compound & symmetry & case & theory & cell volume per atom [Å3/atom] & lab value \\
\hline
orthorhombic CaRhBi & Pnma & - & r2SCAN meta-GGA & 23.1 & - \\
PrI2Br & Cmcm & - & r2SCAN+rVV10 & 36.4 & - \\
perovskite GdCoO$_3$ & - & - & DFT (PBE) & 10.7 & - \\
monoclinic La$_2$MnNbO$_6$ & P2$_1$/c & - & r2SCAN+U & 13.3 & - \\
TbMnWO6 & P21/c & - & r2SCAN+U & 11.7 & - \\
cubic CaAu & Pm-3m & - & DFT (PBE) & 24.2 & - \\
LaMoN3 & Pna21 & - & r2SCAN+rVV10 & 13.0 & - \\
monoclinic K$_2$Be$_2$O$_3$ & P2$_1$/c & - & r2SCAN meta-GGA & 15.9 & - \\
Ta2Mo3B4 & P-6m2 & - & DFT (PBE) & 11.4 & - \\
hexagonal ZnCr$_2$Se$_4$ & P6$_3$mc & - & r2SCAN meta-GGA & 20.8 & - \\
Fe$_{4}$P$_{12}$Sm & Im-3 & - & r2SCAN meta-GGA & 13.8 & - \\
tetragonal molybdenum(III) fluoride (MoF$_3$) & P4/mmm & - & r2SCAN meta-GGA & 17.2 & MoF3 (Pm-3m): volume 14.81 Å³/atom (diffraction) \\
tetragonal Ba$_2$BiH & P4/nmm & - & r2SCAN+rVV10 & 32.7 & - \\
orthorhombic U$_2$NSe$_2$ & Pmmn & - & r2SCAN meta-GGA & 22.2 & - \\
NiAs-type rhodium monotelluride & - & - & r2SCAN+rVV10 & 19.7 & volume 19.51 Å³/atom (diffraction) \\
KLiMnTe2 & I-4m2 & - & r2SCAN+rVV10 & 28.9 & - \\
cubic lithium nitridovanadate (Li$_7$VN$_4$) & P-43m & - & r2SCAN meta-GGA & 9.1 & Li7VN4 (P42/nmc): volume 9.29 Å³/atom (diffraction) \\
monoclinic LaTiTaO$_6$ & C2 & - & r2SCAN meta-GGA & 13.2 & - \\
MgNi2Sn & Fm-3m & - & DFT (PBEsol) & 14.1 & volume 14.17 Å³/atom (diffraction) \\
monoclinic Na$_{15}$Lu$_{15}$Cd$_2$O$_{32}$ & C2 & - & HSE06 hybrid DFT & 12.9 & - \\
Ba2Mn3CdAs4 & C222 & - & r2SCAN meta-GGA & 24.3 & - \\
Ba4Fe3CrO8 & P4/mmm & - & r2SCAN meta-GGA & 15.6 & - \\
rhombohedral Ta$_2$FeB$_7$ & R-3m & - & r2SCAN meta-GGA & 8.5 & - \\
tetragonal KAlTe$_2$ & I4/mcm & - & r2SCAN meta-GGA & 32.7 & - \\
LaAuSn & P-62m & no spin & r2SCAN meta-GGA & 26.2 & - \\
natisite-type lithium vanadyl silicate & - & - & r2SCAN meta-GGA & 9.9 & volume 9.98 Å³/atom (293 K, diffraction) \\
triclinic KRa$_2$Nb$_3$O$_{10}$ & P1 & - & HSE06 hybrid DFT & 14.9 & - \\
trigonal Mn$_2$WO$_6$ & P312 & - & r2SCAN+U & 11.0 & - \\
rhombohedral LiAlTi$_2$O$_6$ & R3 & - & r2SCAN meta-GGA & 9.5 & - \\
rhombohedral ordered Cs$_{0.5}$Rb$_{0.5}$H & R-3m & - & r2SCAN+rVV10 & 28.7 & - \\
trigonal Th$_2$PuO$_6$ & P-3m1 & - & r2SCAN meta-GGA & 14.2 & - \\
monoclinic ordered B$_2$Se$_{2.5}$S$_{0.5}$ & P2$_1$/m & - & r2SCAN+rVV10 & 23.8 & - \\